DFT results

B1 TiC, (001) plane strained biaxially by +1.6%, remaining dimensions unchanged by optB88-vdW → theoretical E_g 0.00 eV
AlAg in Pmmn by GGA-PBEsol → theoretical E_g 0.00 eV
ScGaAl2N4 in R3m by PET-MAD-S 1.6 (machine-learned potential) → elastic constant C44 135.3 GPa, isotropic Poisson ratio (VRH) 0.227, longitudinal wave velocity of the polycrystalline aggregate 9.477 km s⁻¹, S-wave velocity of the polycrystalline material 5.631 km s⁻¹, Debye temperature Θ_D from the average sound velocity 883.0 K
B2 RuTi in Pm-3m by PET-OMAD-S (machine-learned potential) → longitudinal wave velocity of the polycrystalline aggregate 6.260 km s⁻¹, S-wave velocity of the polycrystalline material 3.429 km s⁻¹, Debye temperature Θ_D from the average sound velocity 471.1 K
GeSiC2 in R3m, (0001)-plane biaxial strain: +2.4% by GGA-PBEsol → hole effective mass m_h* harmonically averaged over directions 0.368 m_0, Hill shear modulus 140.6 GPa, E_VRH 322.0 GPa, elastic constant C11 363.2 GPa, elastic constant C12 42.90 GPa
Al3NiCoRu in P4mm by GGA-PBEsol → elastic constant C33 336.1 GPa, elastic constant C44 127.0 GPa, isotropic Poisson ratio (VRH) 0.259, longitudinal wave velocity of the polycrystalline aggregate 7.033 km s⁻¹, S-wave velocity of the polycrystalline material 4.013 km s⁻¹, Debye temperature Θ_D from the average sound velocity 578.0 K
K3Sb in P6_3/mmc by r²SCAN → mean atomic volume 43.0 Å³ per atom [expt.: volume = 42.02 Å³/atom (diffraction)]
ZnSiN2 in P3m1, (10-10)-plane biaxial strain: -1% by GGA-PBE → hole effective mass m_h* harmonically averaged over directions 0.597 m_0, E_strain 2.489 meV/atom, average in-plane stress (tensile positive) -3.624 GPa